Simulation summary

When sodium rhodium fluoride (NaRhF6) [R-3] (under biaxial strain of -2.4% in the (0001) plane) is calculated with AM05, the mean atomic volume is 14.4 Å³ per atom.

When PbGe5Si2 [Pmm2] is calculated with GFN1-xTB (tight binding), the mean atomic volume is 25.6 Å³ per atom.

When Sc2S [P63mc] is calculated with r2SCAN, the mean atomic volume is 20.7 Å³ per atom.

We ran optB86b-vdW on Hf3CP2 [Immm] and found that its mean atomic volume is 16.0 Å³ per atom.

When Zn3PbSSe3 [P3m1] is calculated with MACE-MPA-0 (machine-learned potential), the mean atomic volume is 26.0 Å³ per atom.

We ran r2SCAN on cobalt silicide (CoSi) [Immm] and found that its mean atomic volume is 11.5 Å³ per atom.

We ran BEEF-vdW on gallium aluminum phosphide (Ga2Al3P5) [C2] and found that its mean atomic volume is 20.9 Å³ per atom.

When intermetallic VMn2 [C2/m] is calculated with r2SCAN (remark: doubtful), the mean atomic volume is 14.1 Å³ per atom.

We ran Stillinger-Weber (force field) on Cd4S2SeTe [P3m1] and found that its mean atomic volume is 27.6 Å³ per atom.

We ran LDA on BiYO2I2 [P4mm] (under biaxial strain of +1% in the (001) plane) and found that its mean atomic volume is 23.1 Å³ per atom.

When intermetallic VMo [Cmmm] is calculated with r2SCAN, the mean atomic volume is 14.4 Å³ per atom.

When InAl3Sb2As2 [Cm] (-1.6% biaxial strain in the (010) plane) is calculated with r2SCAN, the mean atomic volume is 26.8 Å³ per atom.

When K4Na2AsBi [P-6m2] is calculated with PBEsol, the mean atomic volume is 35.3 Å³ per atom.

When NaBSiS4 [I-4] is calculated with PET-OMAD-S (machine-learned potential), the mean atomic volume is 20.0 Å³ per atom.

When Pb3Sn2HgTe6 [C2/m] is calculated with HSEsol, the mean atomic volume is 31.4 Å³ per atom.

We ran LDA on intermetallic BaZn2Al2 [P4/mmm] and found that its mean atomic volume is 20.8 Å³ per atom.

When vanadium iron antimonide (VFeSb) [P6_3/mmc] is calculated with HSE06 (remark: doubtful), the mean atomic volume is 15.9 Å³ per atom.

We ran PBEsol on Li6NBr3 [P-3m1] and found that its mean atomic volume is 15.9 Å³ per atom. In experiments on Li6NBr3 (Fm-3m), the volume is 17.59 Å³/atom (diffraction).

When intermetallic BaSrLaCa3 [I4/mmm] is calculated with HSE12s, the mean atomic volume is 48.8 Å³ per atom.

When AlAsSiSe [P3m1] (+2% uniaxial strain parallel to [11-20]) is calculated with rVV10, the mean atomic volume is 24.8 Å³ per atom.

We ran TPSS on rock-salt GaN [Fm-3m] and found that its mean atomic volume is 9.6 Å³ per atom. In the lab, GaN (P63mc) shows a volume of 11.52 Å³/atom (diffraction).

We ran r2SCAN on copper cadmium gallium selenide (CuCd2GaSe4) [I-4] (under biaxial strain of -2.4% in the (110) plane) and found that its mean atomic volume is 24.4 Å³ per atom.

When ZrCoBi [F-43m] (+1% uniaxial strain along [110]) is calculated with r2SCAN, the mean atomic volume is 19.8 Å³ per atom.

We ran Stillinger-Weber (force field) on Zn6S3SeTe2 [P3m1] and found that its mean atomic volume is 23.3 Å³ per atom.

When gold indium copper antimonide (AuIn2Cu2Sb) [R-3m] is calculated with optPBE-vdW, the mean atomic volume is 21.3 Å³ per atom.

We ran HISS on lutetium iron silicide (LuFe2Si2) [I4/mmm] and found that its mean atomic volume is 14.0 Å³ per atom.

We ran r2SCAN on La2O2Se [I4/mmm] (under biaxial strain of -1% in the (001) plane) and found that its mean atomic volume is 20.3 Å³ per atom. Experimentally, unstrained La2O2Se (P-3m1) has a volume of 20.44 Å³/atom (diffraction).

When cesium potassium copper arsenide (CsK2Cu3As2) [R-3m] is calculated with HSE06, the mean atomic volume is 26.8 Å³ per atom.

When SrMoSe4 [I41/a] is calculated with LDA+U, the mean atomic volume is 27.4 Å³ per atom.

When Zn2SSe [I41/amd] (at 2 GPa) is calculated with HSE06, the mean atomic volume is 17.3 Å³ per atom.

When Cd2HgS2Te [P3m1] is calculated with PBEsol, the mean atomic volume is 27.8 Å³ per atom.

We ran r2SCAN on Sc3Sb2Se [P-3m1] and found that its mean atomic volume is 23.7 Å³ per atom.